| Compound | Symmetry | System | experiment | Functional | Remark | Magnetization M [Bohr magnetons per atom] |
|---|---|---|---|---|---|---|
| MnFe6 | C2/m | +3% uniaxial strain along [010], other dimensions held | - | GGA-PBEsol | not the ground state; doubtful | 0.67 |
| B2 PuSb | - | - | PuSb (Fm-3m): net moment 0.335 μB/atom (by magnetisation measurements) | DFT-LDA | - | 2.63 |